| compound | symmetry | case | functional | remark | result | observed |
|---|---|---|---|---|---|---|
| hexagonal ZrCo6Ge3Si3 | P-6m2 | +0.8% (0001) biaxial strain | PBEsol | - | volume 12 A^3/atom | - |
| monoclinic SnSi2GeO8 | P2 | - | HSEsol | - | computed minimum direct energy gap 4.779 eV | - |
| monoclinic Pb2ZrHfSe6 | Cm | - | PBEsol | - | volume 31 A^3/atom | - |
| 1T-HfSe2 | P-3m1 | -0.8% uniaxial strain along [11-20] | LDA | - | volume 23 A^3/atom | - |
| antifluorite lithia | - | +3.6% (110) biaxial strain | rigid-ion Morse (force field) | - | volume 9 A^3/atom | unstrained Li2O (Fm-3m): volume 8.22 Å³/atom (diffraction) |
| rhombohedral YZrS2 | R-3m | - | LDA | - | electronic DOS in a window of about ±0.2 eV centered on the Fermi energy 0.476 states/eV per atom; average Fermi velocity 7.304 10⁵ m/s | - |
| tetragonal TaNi | P4/nmm | at a pressure of 7.5 GPa | EAM (force field) | doubtful: it relaxed to a cell whose proportions differ from the given one's by over 8% | volume 13 A^3/atom | - |
| monoclinic CrMnPGe | Cm | -2% [100] uniaxial strain | MACE-MPA-0 (machine-learned potential) | doubtful: it relaxed to a cell whose proportions differ from the given one's by over 8% | energy relative to the unstrained structure 1.346 meV per atom; uniaxial normal stress (compression negative) -1.685 GPa | - |
| In3SbSe6 | - | sheet | HSE03 | - | computed VBM–CBM gap 0.6 eV | - |
| β-lithium aluminide | - | -0.75% (001) biaxial strain | PBEsol | - | lowest zone-center optical phonon frequency (negative if imaginary) 271.7 cm⁻¹ | - |
| NaNbO3 | R3c | +1.5% uniaxial strain along [0001] | optB86b-vdW | - | electron effective mass m* 1.13 m_0 | - |
| NbWMo2S8 | P3m1 | - | LDA | doubtful: the average over energy may be far from the value at the Fermi level itself, and can even change the other way | electronic DOS in a window of about ±0.4 eV centered on the Fermi energy 0.190 states/eV per atom | - |
| MoS2 (molybdenum disulphide) | - | 2D sheet, in-plane ε_xx = ε_yy = -1.2% | LDA | - | electron affinity χ 4.0 eV | - |
| SrPbTi2O6 | Fm-3m | - | PBEsol | - | compression modulus 189 GPa | - |
| LaSbIn2O6 | P-3m1 | at 6 GPa | PBEsol | - | volume 14 A^3/atom | - |
| Ba2CdB6O12 | R-3 | - | PBEsol | - | volume 12 A^3/atom | - |
| cubic PbS (lead(II) sulfide) | Fm-3m | in the unit cell of PbSe | GW (G0W0@PBE) | - | computed VBM–CBM gap 1.0 eV | unstrained PbS (Fm-3m): band gap 0.41 eV (direct) |
| cubic Ca2TiPbO6 | Fm-3m | - | MACE-MPA-0 (machine-learned potential) | - | lowest zone-center optical phonon frequency (negative if imaginary) -235.7 cm⁻¹ | - |
| orthorhombic LaScO3 (lanthanum scandate) | Pnma | in the unit cell of LaYO3 | PBE | - | hole conductivity effective mass (directional harmonic mean) 1.619 m_0 | - |
| BiTaSe4 | - | 2D sheet, +1% in-plane uniaxial strain perpendicular to the shortest lattice vector | PBE | - | electronic DOS in a window of about ±0.2 eV centered on the Fermi energy 0.286 states/eV per atom; energy relative to the unstrained structure 0.622 meV per atom; 2D uniaxial stress σ (positive in tension) 0.550 N/m | - |
| wurtzite aluminum antimonide | - | +0.75% (0001) biaxial strain | PBEsol | - | energy relative to the unstrained structure 1.170 meV per atom; average of the two in-plane principal stresses (tension taken as positive) 0.873 GPa | - |
| tetragonal Ti2W2Co5Ni | P4/mmm | - | r2SCAN | - | electronic DOS in a window of about ±0.2 eV centered on the Fermi energy 0.655 states/eV per atom; spin polarization near E_F 33.68 %; maximum local spin moment 1.625 Bohr magnetons | - |
| orthorhombic HfZr3CN3 | Amm2 | - | PET-OMat-S (machine-learned potential) | - | volume 12 A^3/atom | - |
| hexagonal MnRh3B2C2 | P-6m2 | under uniaxial strain of +2.4% in the [0001] direction, other dimensions fixed | PW91 | - | electronic DOS in a window of about ±0.2 eV centered on the Fermi energy 0.303 states/eV per atom | - |